Computed values

chalcopyrite BCuS$_{2}$ was studied in r2SCANh, where its calculated minimum direct band gap equals 2.60 eV, its theoretical density equals 4.09 g/cc and its energy above the lowest-energy combination of other phases equals -47 meV/atom. When it is measured, the band gap is 3.61 eV (powder, UV-Vis diffuse reflectance).
PbMgI4 [P2/m] was studied in HSE, where its calculated minimum direct band gap equals 3.72 eV.
KGaZrSe4 [C2/m] was studied in HSE, where its calculated minimum direct band gap equals 1.75 eV, its calculated electronic band gap E$_{g}$ with SOC included equals 1.62 eV, its theoretical density equals 4.05 g/cc and its energy above the lowest-energy combination of other phases equals 84 meV/atom.
triclinic Ca$_{2}$O$_{7}$V$_{2}$ [#2] was studied in HSE, where its calculated minimum direct band gap equals 4.58 eV. As measured, it has a band gap of 2.67 eV (powder, UV-visible absorption edge).
Within HSE, Ca5MgHfO8 [Immm] is found to have a calculated minimum direct band gap of 5.80 eV, a theoretical density of 4.25 g/cc and an energy above the lowest-energy combination of other phases of 64 meV/atom.
NaTcO4 [Cmcm] was studied in HSE, where its calculated minimum direct band gap equals 4.95 eV.
Within HSE, cubic Bi$_{2}$O$_{3}$ [#205] is found to have a calculated minimum direct band gap of 4.02 eV, a theoretical density of 8.23 g/cc and an energy above the lowest-energy combination of other phases of 21 meV/atom. When Bi2O3 (bismite, P21/c) is measured, the density is 9 g/cm³. When Bi2O3 (β, tetragonal, P-421c) is measured, the band gap is 2.58 eV.
tetragonal Cs$_{2}$GeMgS$_{2}$Te$_{2}$ [#113] was studied in HSEsol, where its calculated minimum direct band gap equals 2.41 eV, its calculated electronic band gap E$_{g}$ with SOC included equals 2.17 eV, its theoretical density equals 4.30 g/cc and its energy above the lowest-energy combination of other phases equals 96 meV/atom.
Mg2Si5N8 [Cc] was studied in HSE, where its calculated minimum direct band gap equals 4.78 eV, its theoretical density equals 2.98 g/cc and its energy above the lowest-energy combination of other phases equals 52 meV/atom.
tetragonal CoMgS$_{2}$ [#122] was studied in HSE, where its calculated minimum direct band gap equals 3.63 eV.
Within HSE, monoclinic BeMgP$_{4}$Si$_{2}$ [#4] is found to have a calculated minimum direct band gap of 2.12 eV and a theoretical density of 2.37 g/cc.
Within HSE, trigonal NbS$_{26}$Ti$_{6}$V$_{7}$ [#147] is found to have a calculated minimum direct band gap of 0.42 eV.
cubic N$_{2}$ScY [#227] was studied in HSE, where its calculated minimum direct band gap equals 0.92 eV and its calculated electronic band gap E$_{g}$ with SOC included equals 0.90 eV.
Within HSE, orthorhombic CsF$_{3}$GaH$_{2}$N [#19] is found to have a calculated minimum direct band gap of 5.42 eV, a calculated electronic band gap E$_{g}$ with SOC included of 5.42 eV, a theoretical density of 3.41 g/cc and an energy above the lowest-energy combination of other phases of 72 meV/atom.
Within HSE, tetragonal Cu$_{2}$GeMgSe$_{4}$ [#82] is found to have a calculated minimum direct band gap of 1.27 eV.
Within HSE, orthorhombic Bi$_{3}$S$_{6}$Sb [#26] is found to have a calculated minimum direct band gap of 1.88 eV.
Within r2SCAN+rVV10, Ba3O2Te [Cmcm] is found to have a calculated minimum direct band gap of 2.08 eV.
Within r2SCAN+U, monoclinic Cu$_{2}$GdO$_{4}$ [#15] is found to have a calculated minimum direct band gap of 0.72 eV.
Within HSE, rhombohedral Li$_{5}$N$_{3}$Zn$_{2}$ [#166] is found to have a calculated minimum direct band gap of 1.89 eV.
Within HSE, KNaAl2Te2S2 [P-1] is found to have a calculated minimum direct band gap of 3.32 eV and a calculated electronic band gap E$_{g}$ with SOC included of 3.15 eV.
tetragonal Se$_{2}$TlY [#140] was studied in HSE06+D3, where its calculated minimum direct band gap equals 1.64 eV, its calculated electronic band gap E$_{g}$ with SOC included equals 1.03 eV, its theoretical density equals 6.85 g/cc and its energy above the lowest-energy combination of other phases equals 262 meV/atom. In experiments on Se2TlY (monoclinic), the density is 6.34 g/cm³ (X-ray).
Zn2MnTe3 [Cmc21] was studied in HSE, where its calculated minimum direct band gap equals 2.63 eV and its calculated electronic band gap E$_{g}$ with SOC included equals 2.48 eV.
monoclinic Ho$_{2}$Te$_{3}$ [#12] was studied in HSE (remark: 4f levels left out), where its calculated minimum direct band gap equals 1.99 eV and its calculated electronic band gap E$_{g}$ with SOC included equals 1.11 eV.
Within HSE, NaDyMgSe3 [P21/c] (remark: 4f levels left out) is found to have a calculated minimum direct band gap of 2.90 eV and a calculated electronic band gap E$_{g}$ with SOC included of 2.64 eV.
Within HSEsol, orthorhombic AgMg$_{4}$P$_{3}$ [#44] is found to have a calculated minimum direct band gap of 1.23 eV, a calculated electronic band gap E$_{g}$ with SOC included of 1.18 eV, a theoretical density of 3.02 g/cc and an energy above the lowest-energy combination of other phases of 62 meV/atom.
Within HSE, hexagonal Be$_{4}$SSe$_{3}$ [#186] is found to have a calculated minimum direct band gap of 4.30 eV, a theoretical density of 3.87 g/cc and an energy above the lowest-energy combination of other phases of 15 meV/atom.
Within HSE, monoclinic F$_{7}$In$_{2}$Tl [#12] is found to have a calculated minimum direct band gap of 4.96 eV and a calculated electronic band gap E$_{g}$ with SOC included of 4.89 eV.
Within HSE, monoclinic Al$_{4}$Ge$_{3}$O$_{12}$ [#12] is found to have a calculated minimum direct band gap of 4.89 eV, a calculated electronic band gap E$_{g}$ with SOC included of 4.89 eV, a theoretical density of 4.70 g/cc and an energy above the lowest-energy combination of other phases of 22 meV/atom.
Within HSE, SrMgC4 [P42/nnm] is found to have a calculated minimum direct band gap of 4.55 eV.
Within HSE, monoclinic Li$_{4}$O$_{6}$WZn [#12] is found to have a calculated minimum direct band gap of 4.02 eV, a theoretical density of 5.79 g/cc and an energy above the lowest-energy combination of other phases of 47 meV/atom.
Within HSE, GdNb2O6 [P-1] is found to have a calculated minimum direct band gap of 1.42 eV and a calculated electronic band gap E$_{g}$ with SOC included of 1.42 eV.
monoclinic Ge$_{2}$NaO$_{5}$Rb [#14] was studied in HSE, where its calculated minimum direct band gap equals 4.92 eV, its calculated electronic band gap E$_{g}$ with SOC included equals 4.92 eV, its theoretical density equals 3.69 g/cc and its energy above the lowest-energy combination of other phases equals 12 meV/atom.